Computed values

orthorhombic Ca3La3Si4 in Amm2 by DFT (r2SCAN) → average volume per atom 27.4 Å^3/atom
triclinic C18H28Br2 in P-1 by r2SCAN+rVV10 → average volume per atom 8.7 Å^3/atom [measured: volume = 9.23 Å³/atom (173 K, diffraction)]
kasolite (PbUSiO6·H2O) by DFT (r2SCAN) → average volume per atom 12.6 Å^3/atom
monoclinic Y2Co2Sn in C2/c by DFT (r2SCAN) → average volume per atom 20.3 Å^3/atom
tetragonal MnCu4Zn15 in P4/mmm by DFT (r2SCAN) → average volume per atom 13.3 Å^3/atom
monoclinic Fe2Co2Al7 in C2/m by DFT (r2SCAN) → average volume per atom 13.2 Å^3/atom
monoclinic Li3PaSn2Te6 in C2/m by r2SCAN+rVV10 → average volume per atom 29.1 Å^3/atom
KAuZrTe3 in P21/m by r2SCAN+rVV10 → average volume per atom 30.1 Å^3/atom
orthorhombic PdRh2Te2 in Ibam by DFT (r2SCAN) → average volume per atom 18.7 Å^3/atom
tetragonal Ca4PdIn3 in P4/mmm by DFT (r2SCAN) → average volume per atom 26.4 Å^3/atom
cubic YScNiZn in F-43m by DFT (r2SCAN) → average volume per atom 18.9 Å^3/atom
La4N2Te3 in C2/c by r2SCAN+rVV10 → average volume per atom 28.7 Å^3/atom
Ca3In3Al in C2/m by DFT (r2SCAN) → average volume per atom 28.5 Å^3/atom
monoclinic CoNiAs4 in P2/m by DFT (r2SCAN) → average volume per atom 15.8 Å^3/atom
triclinic C20H14Br4N6O6 in P-1 by r2SCAN+rVV10 → average volume per atom 11.3 Å^3/atom
trigonal Y2AgAu3 in P-3m1 by DFT (r2SCAN) → average volume per atom 21.3 Å^3/atom
monoclinic KNaSe5 in Cm by r2SCAN+rVV10 → average volume per atom 26.7 Å^3/atom
RaCuP2O7 in P-1 by r2SCAN+U → average volume per atom 13.6 Å^3/atom
trigonal Cs3Na2ZnF9 in P-3m1 by DFT (r2SCAN) → average volume per atom 16.9 Å^3/atom
Y6C2O3N in C2/m by DFT (r2SCAN) → average volume per atom 14.9 Å^3/atom
orthorhombic La7Ru2Ag2 in Imm2 by DFT (r2SCAN) → average volume per atom 29.6 Å^3/atom
TiAuIn in F-43m by DFT (r2SCAN) → average volume per atom 20.7 Å^3/atom
trigonal KTi6S8 in P-3 by DFT (r2SCAN) → average volume per atom 17.8 Å^3/atom
monoclinic Y3Rh2Ge4 in C2/m by DFT (r2SCAN) → average volume per atom 19.7 Å^3/atom